Computed values

[HSE] tetragonal CdGe4Se5 [I4/mmm]: volume = 22.4 Å³/atom
[SevenNet-0 (machine-learned potential)] monoclinic InKCs2Cl4 [Cm]: volume = 39.2 Å³/atom
[HSE] Sr2CoZnO2Te2 [P3m1]: volume = 23.5 Å³/atom
[rVV10] trigonal TaSnTiS6 [P3m1], under uniaxial strain of +1% in the [11-20] direction: volume = 21.2 Å³/atom
[PET-MAD-S 1.6 (machine-learned potential)] monoclinic NiRu3W2 [Cm], biaxial ε∥ = -1.2%, (100) plane: volume = 13.8 Å³/atom
[r²SCAN] tetragonal Pd4RuFe3Sc8 [I4/mmm]: volume = 16.5 Å³/atom
[PET-OMat-S+D3(BJ) (machine-learned potential)] downeyite (selenium(IV) oxide): volume = 15.1 Å³/atom; vs measured: volume = 14.58 Å³/atom (139 K, diffraction)
[r²SCAN+D3(BJ)-ATM] triclinic C18H10Cl2 [P-1], pressure: 3 GPa: volume = 9.0 Å³/atom; vs measured: C18H10Cl2 (P-1) at ambient pressure: volume = 10.80 Å³/atom (293 K, diffraction)
[r²SCAN] cubic CuPd7 [Fm-3m]: volume = 14.6 Å³/atom
[r²SCAN] KInBa2Br6 [R3]: volume = 42.6 Å³/atom
[PET-MAD-S 1.6 (machine-learned potential)] tetragonal Y3O4At [P4/mmm]: volume = 18.3 Å³/atom
[SevenNet-l3i5 (machine-learned potential)] monoclinic NbSr4Sb3O14 [Cm], biaxial ε∥ = -2%, (001) plane: volume = 14.2 Å³/atom
[GGA-PBEsol] rhombohedral lithium tantalate (LiTaO3) [R-3c]: volume = 10.6 Å³/atom; vs measured: LiTaO3 (R3c): volume = 10.57 Å³/atom (293 K, diffraction)
[r²SCAN+D3(BJ)] orthorhombic Ti2I5Br [Amm2], biaxial ε∥ = +2%, (001) plane: volume = 35.7 Å³/atom
[vdW-DF3-opt1] cubic Mn2W [Fd-3m]: volume = 12.1 Å³/atom
[rev-vdW-DF2] monoclinic SnPbS2 [P21/m]: volume = 25.1 Å³/atom
[GGA-PBEsol] tetragonal bismuth oxyselenide (Bi2O2Se) [I4/mmm], under uniaxial strain of -1.6% in the [100] direction: volume = 18.2 Å³/atom; vs measured: unstrained Bi2O2Se (I4/mmm): volume = 18.49 Å³/atom (diffraction)
[MS1] tetragonal magnesium boron nitride (Mg3BN3) [P4/mmm]: volume = 10.7 Å³/atom; vs measured: Mg3BN3 (P63/mmc): volume = 12.46 Å³/atom (diffraction)
[PET-MAD-S 1.6 (machine-learned potential)] rhombohedral ZnFr4P2 [R-3m]: volume = 43.9 Å³/atom
[LDA] tetragonal Ni4PdPtFe2 [P4/mmm]: volume = 11.5 Å³/atom
[r²SCAN] orthorhombic In2AlSb3 [Imm2]: volume = 26.8 Å³/atom
[r²SCAN+D3(BJ)] monoclinic potassium tetratitanate (K2Ti4O9) [C2/m], pressure: 12 GPa: volume = 11.6 Å³/atom
[GGA-PBEsol] orthorhombic Al2Co3Pt3 [Pmmm]: volume = 12.9 Å³/atom
[r²SCAN+rVV10] Se2S [P1]: volume = 29.4 Å³/atom
[GGA-PBEsol] monoclinic Cu2Mg4S5O [C2/m]: volume = 16.6 Å³/atom
[PET-OMat-S (machine-learned potential)] tetragonal MnKOSe [P4/nmm] (remark: not the ground state): volume = 23.8 Å³/atom
[r²SCAN+rVV10] tetragonal PbTiSr3O7 [I4mm]: volume = 14.2 Å³/atom
[HSE] monoclinic Pb4AgAuNi2 [P2/m]: volume = 21.6 Å³/atom
[GGA-PBEsol] trigonal AlB2N2P [P3m1], pressure: 2 GPa: volume = 9.3 Å³/atom
[HSE] monoclinic Ge13SiC2 [Cm]: volume = 19.6 Å³/atom
[GGA-PBEsol] Hf5Co4Ge [P4/mmm]: volume = 15.7 Å³/atom
[PET-OMat-S (machine-learned potential)] monoclinic Ni2SnSeS2 [C2/m]: volume = 18.1 Å³/atom